DFT results

r2SCANh predicts that delafossite CuLaO2 has a computed minimum vertical gap between the valence and conduction bands of 3.67 eV.
revPBE+D3 gives Br5RbSn2 (#140) a computed minimum vertical gap between the valence and conduction bands of 2.58 eV. In experiments on it, the optical gap is 3.2 eV (powder, optical spectroscopy).